Calculated properties

With PET-MAD-S 1.6 (machine-learned potential), we obtain for Nb2W2GeSi7 [P4mm, tetragonal] an elastic modulus C44 of 186.7 GPa, a Poisson's ratio (Hill) of 0.151, an isotropic aggregate VP of 6.933 km s⁻¹, a polycrystalline transverse sound velocity of 4.445 km s⁻¹ and a Debye temperature (elastic) of 601.9 K.

Calculations on ordered Ba0.8Ca0.2Te [I4/mmm, tetragonal] with vdW-DF2 (remark: doubtful) yield an electron band mass of 0.43 m_e.

With PET-OMat-S (machine-learned potential), we obtain for Ir2B3 [P63/mmc, hexagonal] an E_f of -0.12 eV/atom.

Calculations on stannite Cu2CdSnSe4 [I-42m] with DFT (r2SCAN) yield a mean atomic volume of 24.6 Å³/atom. Experimentally, it has a volume of 24.26 Å³/atom (diffraction).

Calculations on Ba2H3Br [P-3m1, trigonal] (on the lattice of Ba2H3I) with DFT-PBEsol yield a softest optical mode frequency at q = 0 (negative if unstable) of 59.92 1/cm, an ε∞ (isotropic average) of 4.360, a long-wavelength index of refraction (isotropic average) of 2.088 and a signed birefringence (nε − nω) of -0.132.

Calculations on AlWO4 [P21/c, monoclinic] with DFT (r2SCAN) yield a density ρ of 7.498 g/cm3, a mean NN distance of 1.912 Å, a lattice parameter a of 5.388 Å, a b-axis lattice constant of 4.531 Å, a lattice parameter c of 5.478 Å and a conventional-cell β of 114.5 °. Measurements on AlWO4 (C2/m) find a density of 7.69 g/cm³ (single crystal).

With DFT (LDA), we obtain for CdSiP2 [I-42d] (+1.5% uniaxial strain along [100], other dimensions held) an energy relative to the unstrained structure of 1.712 meV atom⁻¹ and a uniaxial stress (tension positive) of 1.907 GPa.

Calculations on In2Mg2O5 [R3m, rhombohedral] with hybrid DFT (HSE06) yield a computed E_gap of 2.89 eV.

Calculations on InMgAgSe3 [Cm, monoclinic] with PET-OMat-S (machine-learned potential) (remark: without LO-TO splitting) yield a highest phonon wavenumber at q = 0 (without LO–TO splitting) of 278 1/cm.

With BLYP, we obtain for Mg2C [Fm-3m, cubic] (+1.5% biaxial strain in the (001) plane) (remark: doubtful) a static dielectric constant κ of 19.6.

With PET-MAD-S 1.6 (machine-learned potential), we obtain for HfLi2P2 [P-3m1, trigonal] a K0 of 69 GPa.

Calculations on Mg2Zn4Se4TeS [Cm, monoclinic] with PET-MAD-S 1.6 (machine-learned potential) yield a mean atomic volume of 24.4 Å³/atom.

Calculations on Sc2TaNbGe2 [P-4m2] with MACE-MPA-0 (machine-learned potential) (remark: doubtful: the cell is unstable against strain in DFT) yield an elastic modulus C44 of 58.77 GPa and a Poisson's ratio (Hill) of 0.374.

With DFT (r2SCAN), we obtain for Ti3N [P6322, hexagonal] a mean atomic volume of 13.8 Å³/atom.

With DFT-PBEsol, we obtain for Ga2SrSe4 [I422, tetragonal] an ε∞ (isotropic average) of 6.945, a long-wavelength index of refraction (isotropic average) of 2.635 and a signed birefringence (nε − nω) of 0.380.

With DFT (r2SCAN), we obtain for PbZn2SeS3 [Cm, monoclinic] a mean atomic volume of 23.9 Å³/atom.